Computed values

ordered Zr0.25Ti0.75Si (Pmmm) was studied in DFT (r2SCAN), where its heat of formation equals -0.5 eV/atom. LuTe (F-43m) was studied in PET-OMat-S (machine-learned potential), where its heat of formation equals -0.7 eV/atom. CdZnAl4O8 (F-43m) was studied in MACE-MPA-0+D3(BJ) (machine-learned potential), where its heat of formation equals -2.7 eV/atom. RuNi2Si6 (P-3m1) was studied in DFT (LDA), where its heat of formation equals -0.4 eV/atom. BiScTa2Se8 (P2) was studied in PBE+D3(BJ), where its heat of formation equals -0.8 eV/atom. Mg2HfSiO6 (Cc) was studied in DFT-PBEsol, where its heat of formation equals -3.0 eV/atom. Within DFT-PBE, FePtNi6 (P4/mmm) is found to have a heat of formation of -0.1 eV/atom. Within DFT (LDA), rutile HfO2 (P42/mnm) (remark: doubtful: it includes the strain energy of another functional's geometry) is found to have a heat of formation of -3.8 eV/atom. Experiment gives HfO2 (P21/c) a formation enthalpy of -1145 kJ/mol (298 K, Barin thermochemical tables). Sb2GaAs3 (P3m1) was studied in PW91 (remark: doubtful: it includes the strain energy of another functional's geometry), where its heat of formation equals 0.0 eV/atom. Pd3Au2CuSn2 (Pmm2) was studied in DFT-PBEsol, where its heat of formation equals -0.3 eV/atom. ordered Na0.5Li0.5Se (P63/mmc) was studied in PBE+D4 (remark: doubtful: it includes the strain energy of another functional's geometry), where its heat of formation equals -0.8 eV/atom. Within DFT-PBEsol, GaAl4As4Sb (R3m) is found to have a heat of formation of -0.3 eV/atom. CaZrRh2In10 (Pmmm) was studied in PET-MAD-S 1.6 (machine-learned potential), where its heat of formation equals -0.4 eV/atom. Within PBE+U, NiGaF5 (Cmcm) is found to have a heat of formation of -2.6 eV/atom. Within DFT-PBEsol, Ir2PtCuAl8 (C222) is found to have a heat of formation of -0.5 eV/atom. Within DFT-PBE, Ta2ZrCN2 (Cm) is found to have a heat of formation of -0.9 eV/atom. TaW2Ti (Pmmm) was studied in DFT-PBEsol, where its heat of formation equals 0.0 eV/atom. Within DFT-PBE, ordered Ga0.5Al0.5As (P3m1) is found to have a heat of formation of -0.4 eV/atom. In2NP (R3m) was studied in DFT (LDA), where its heat of formation equals 0.0 eV/atom. Within DFT-PBE, FeTaS4 (Cmmm) is found to have a heat of formation of -0.6 eV/atom. rhombohedral BiFeO3 was studied in WC, where its heat of formation equals -1.4 eV/atom. Sn2WReS8 (Pmm2) was studied in DFT (LDA) (remark: doubtful: the cells may differ in a second way, such as a distortion that only some of them made, so their differences needn't come from the stated change), where its heat of formation equals -0.5 eV/atom. LaGdV2O8 (I-4m2) was studied in DFT-PBE, where its heat of formation equals -3.0 eV/atom. Within MACE-MPA-0 (machine-learned potential), LaGa2BO6 (R32) is found to have a heat of formation of -2.2 eV/atom.